| crystal | symmetry | system | method | remark | result | lab value |
|---|---|---|---|---|---|---|
| HfSi3C2Ge2 | Pm | - | SevenNet-l3i5 (machine-learned potential) | - | B0 117 GPa | - |
| GaAl3O6 | R-3 | R-3 order with 50% unlike pairs | revTPSS | doubtful: it includes the strain energy of another functional's geometry | formation energy -2.79 eV atom⁻¹ | - |
| K8SeO3 | Pm-3m | - | PBE+D3(BJ) | - | formation energy -1.08 eV atom⁻¹ | - |
| Cd2SSe | Pmc21 | ordered Pmc21 structure with 25% unlike-atom pairs | Stillinger-Weber (force field) | - | atomic volume 26.2 A^3/atom | - |
| Pb3CuZr5 | P63/mcm | external pressure of 2 GPa | DFT (PBEsol) | - | atomic volume 21.3 A^3/atom | - |
| Al2PbCeO6 | R32 | (0001) biaxial strain, ε∥ = -3.6%, ε⊥ = 0 | DFT (PBE) | - | energy difference ΔE with respect to the unstrained lattice 44.92 meV atom⁻¹; direction-averaged in-plane stress σip (positive for tension) -18.88 GPa | - |
| Pb4TeSe3 | Pm-3m | uniaxial [111] strain of -3.6% | PET-MAD-S 1.6 (machine-learned potential) | without LO-TO splitting | highest-frequency Γ mode without LO–TO splitting 91 cm-1 | - |
| AlCuPt | Fmmm | - | MACE-MPA-0 (machine-learned potential) | without LO-TO splitting | highest-frequency Γ mode without LO–TO splitting 347 cm-1 | - |
| BaSrZrNbO6 | F-43m | - | r2SCAN meta-GGA | - | DOS near EF (about ±0.2 eV) 0.210 states/eV per atom | - |
| hexagonal GaInO3 | - | under biaxial strain of -3% in the (11-20) plane | GLLB-SC | - | computed minimum direct energy gap 4.284 eV | unstrained GaInO3 (β-Ga2O3 type, C2/m): band gap 3.3 eV (approximate) |
| Ruddlesden-Popper HfSr2O4 | - | - | PET-OMAD-S (machine-learned potential) | - | atomic volume 15.0 A^3/atom | - |
| Al7P6As | R3m | - | PET-MAD-S 1.6 (machine-learned potential) | - | formation energy -0.72 eV atom⁻¹ | - |
| GeSi5 | Amm2 | - | GFN1-xTB (tight binding) | - | atomic volume 22.4 A^3/atom | - |
| SnSi7 | P3m1 | - | GFN1-xTB (tight binding) | - | atomic volume 23.0 A^3/atom | - |
| Pb2W | P6222 | external pressure of 1 GPa | r2SCAN meta-GGA | - | computed electronic band gap 0.00 eV | - |
| low cristobalite (SiO2) | - | - | DFT (PBEsol) | - | energy per atom referenced to the P3221 structure -1.53 meV atom⁻¹ | - |
| Ru3NaSi2 | P6/mmm | - | r2SCAN meta-GGA | - | DOS near EF (about ±0.2 eV) 0.697 states/eV per atom; spin polarization ratio near the Fermi energy -32.32 %; maximum local spin moment 0.815 μB | - |
| CrTiI6 | R3 | - | LAK | - | net magnetic moment μ 0.50 Bohr magnetons per atom | - |
| Sb2Ge3O9 | - | 2D sheet, +1.5% in-plane uniaxial strain perpendicular to the shortest lattice vector | DFT (PBEsol) | - | energy difference ΔE with respect to the unstrained lattice 0.309 meV atom⁻¹; in-plane uniaxial stress (+ tensile, − compressive) 0.270 N/m | - |
| K2CuAs | Cmcm | at 3 GPa | optB88-vdW | - | atomic volume 25.0 A^3/atom | - |
| TiZrWS6 | - | 2D sheet | DFT (PBE) | - | work function Φ 5.49 eV | - |
| Sc3Fe2Si3 | Cmcm | +1.12% shear strain between [100] and [010] | DFT-LDA | - | DOS near EF (about ±0.4 eV) 0.643 states/eV per atom; energy difference ΔE with respect to the unstrained lattice 0.609 meV atom⁻¹; shear stress 1.172 GPa | - |
| Al5Ga | C2/m | - | DFT (PBEsol) | - | atomic volume 16.3 A^3/atom | - |
| ferberite (WFeO4) | P2/c | uniaxial [001] strain of +0.8% | DFT (PBE) | - | a 4.713 angstrom; cell length b 5.729 angstrom; length of lattice vector c 5.030 angstrom; density 7.427 g cm⁻³; ⟨dNN⟩ 1.909 angstrom; shortest O nearest-neighbour distance 1.828 angstrom | WFeO4 (P2/c): a = 4.742, b = 5.716, c = 4.971 Å (single crystal, 300 K, single-crystal XRD, on the paper's own axes); unstrained WFeO4 (ferberite, P2/c): density 7.45 g/cm³ |